ZrNiSi4 (space group R-3m)
functional: PET-OMat-S (machine-learned potential)
lowest zone-center optical phonon frequency (negative if imaginary): 125.5 cm-1

RuSe₂ (space group #58), -2.4% uniaxial strain along [010]
functional: CHGNet 0.3.0 (machine-learned potential)
average volume per atom: 19 Å³/atom
lab value: unstrained RuSe2 (Pa-3): volume 17.41 Å³/atom (diffraction)